Calculated properties

RuAl2 (Fddd), -2% biaxial strain in the (001) plane | TASK (remark: doubtful: the gap is so narrow that the bands may be crossed or inverted) | theoretical bandgap energy 0.1 eV [experiment: unstrained RuAl2 (Fddd): band gap 0.3 eV (polycrystal, 95% dense, Arrhenius fit of resistivity above 500 K)]